Computed values

1. CoAl2F9 (space group P-3m1): r2SCAN+U volume 12.3 Å³/atom
2. Cs2CdIBr3 (space group P21/m), gap: HSE06: the Bethe-Salpeter equation (on r2SCAN's bands) binding energy of the lowest singlet exciton by the Bethe-Salpeter equation 0.897 eV, height of the first bright exciton above the lowest singlet 0.000 meV, separation of the lowest singlet from the first that isn't dark 0.000 meV, total oscillator strength of the first bright exciton 0.66 per nm³, best-polarised oscillator strength of the first bright exciton 2.0 per nm³, height of the lowest singlet exciton above the lowest triplet 306.6 meV
3. As2O3 (space group Fdd2): r2SCAN+D4 magnetic moment 0.00 μB/atom
4. LiBeBi (space group F-43m): r2SCAN formation energy -0.04 eV/atom
5. Cu2NiCo3S8 (space group R3m): r2SCAN magnetic moment 0.00 μB/atom
6. monoclinic NaMnO2: PBE+U formation energy -1.97 eV/atom
7. T′-La2PdO4: r2SCAN volume 14.8 Å³/atom [experiment: volume 14.82 Å³/atom (diffraction)]
8. Mn2Ni2GeAs (space group P-6m2): r2SCAN density 7.83 g/cm³, energy above competing phases 95 meV/atom, cohesive energy 4.02 eV/atom, states at Fermi level 0.49 per eV per atom
9. Na6Au7 (space group R-3m): r2SCAN magnetic moment 0.00 μB/atom
10. TlCuS (space group Pnma): r2SCAN+rVV10 volume 20.9 Å³/atom
11. Rb2TcOF4 (space group Cmcm): r2SCAN density 3.93 g/cm³, cohesive energy 4.38 eV/atom
12. Cs3Bi2Cl6F3 (space group P-3m1): r2SCAN+rVV10 formation energy -2.13 eV/atom